Crystal  Symmetry  System  Functional  Remark  Result  measured
In2CO  R-3m  -  DFT (LDA)  -  min. optical phonon freq. at Γ (imag. as negative) 46.72 cm⁻¹  -
InGa2Al2As5  I-4m2  -  DFT-r2SCAN  without LO-TO splitting  ω_max(Γ) 384 cm⁻¹  -
ZnSeF  C2  +0.8% biaxial strain in the (001) plane  MACE-MPA-0+D3(BJ) (machine-learned potential)  -  min. optical phonon freq. at Γ (imag. as negative) 77.52 cm⁻¹  -
Mg2SSe  P-4m2  -2.4% uniaxial strain along [001]  PET-MAD-S 1.6 (machine-learned potential)  -  E_strain 1.176 meV/atom; applied uniaxial stress (σ > 0 for tension) -0.623 GPa  -
Zn2OS  I-42d  -  DFT-PBEsol  -  bulk elastic modulus 106 GPa  -
BCl  P42/nmc  at 2 GPa  r²SCAN+D3(BJ)  without LO-TO splitting  ω_max(Γ) 1394 cm⁻¹  BCl (P42/nmc) at ambient pressure: highest zone-centre phonon 1302 cm⁻¹ (Raman and infrared spectroscopy)
SrCaO2  R-3m  -  AFQMC  -  E_coh per atom 5.332 eV/atom  -
VW2C2  Immm  -  DFT-HSE06  -  density of states N(E) averaged over approximately EF ± 0.2 eV 0.304 states/eV per atom  -
NbCoMo4  Cmm2  +2.4% biaxial strain in the (001) plane  DFT-HSE06  without LO-TO splitting  ω_max(Γ) 276 cm⁻¹  -
Al2B2AsP3  Pm  -  r²SCAN+D3(BJ)+SOC  doubtful  effective mass of electrons 0.40 m₀  -
BaIrTe  P-6m2  -  DFT (LDA)  -  min. optical phonon freq. at Γ (imag. as negative) 65.08 cm⁻¹  -
PdInSn  P63mc  -  DFT-r2SCAN  -  D_calc 8.418 g/cm^3; average nearest-neighbor distance 2.740 angstrom; unit cell dimension a 4.396 angstrom; lattice constant c 8.013 angstrom; average of the 7 shortest interatomic distances from the Pd site 2.764 angstrom  -